First-principles data

Formula	Space group	Method	Remark	Highest phonon wavenumber at q = 0 (without LO–TO splitting) [cm⁻¹]	experiment
CuBe2AlTe4	I-4, tetragonal	r²SCAN+rVV10	without LO-TO splitting	479	-
NaLiZnTe2	P3m1, trigonal	r²SCAN+rVV10	without LO-TO splitting	351	-
K2MgBeF6	Fm-3m	r2SCAN	without LO-TO splitting	504	-
WMo4As2Se8	Imm2, orthorhombic	r2SCAN	without LO-TO splitting	347	-
Na2AgAsCl6	R3, rhombohedral	r²SCAN+rVV10	without LO-TO splitting	266	-
Li4WO5	P-1, triclinic	HSE06	without LO-TO splitting	862	-
LiCuO2	C2/m, monoclinic	r²SCAN+rVV10	without LO-TO splitting	668	-
K3TlF6	Pn-3, cubic	r2SCAN	without LO-TO splitting	465	-
NaYCl4	P-1	r²SCAN+rVV10	without LO-TO splitting	290	-
MgUB2O7	Pbcm, orthorhombic	r2SCAN	without LO-TO splitting	1518	-
NaN3	Cm, monoclinic	r2SCAN	without LO-TO splitting	2202	-
Li2CaSnS4	I-42m, tetragonal	r2SCAN	without LO-TO splitting	400	-
YbZrO3	R3c, rhombohedral	r2SCAN	without LO-TO splitting	681	-
ordered K0.5Na0.5AlS2	I-4, tetragonal	r²SCAN+rVV10	without LO-TO splitting	460	-
ZrTiS4	P2/m	r2SCAN	without LO-TO splitting	348	-
LiHgB3O6	P21/c	r2SCAN	without LO-TO splitting	1555	-
Pb2ZnF6	I4/mmm, tetragonal	r2SCAN	without LO-TO splitting	493	-
Cd3Te3O8Cl2	P2_12_12, orthorhombic	r²SCAN+D4	without LO-TO splitting	729	-
NaSr3BiO6	R-3c, rhombohedral	r2SCAN	without LO-TO splitting	597	-
NaHF2	I4/mcm, tetragonal	r2SCAN	without LO-TO splitting	1392	NaHF2 (R-3m): highest zone-centre phonon = 1500 cm⁻¹ (A2u, HF2 asymmetric stretch, broad band, vibrational and neutron spectroscopy)
PbBeGeO4	R3, rhombohedral	r2SCAN	without LO-TO splitting	883	-
Sc2O3	R-3c, rhombohedral	r2SCAN	without LO-TO splitting	649	Sc2O3 (Ia-3): highest zone-centre phonon = 669 cm⁻¹ (powder, Raman)
K2SO4	Pnma, orthorhombic	r2SCAN	without LO-TO splitting	1164	highest zone-centre phonon = 1146 cm⁻¹ (powder, Raman)
CsPtTlP2	Cmcm, orthorhombic	r²SCAN+rVV10	without LO-TO splitting	503	-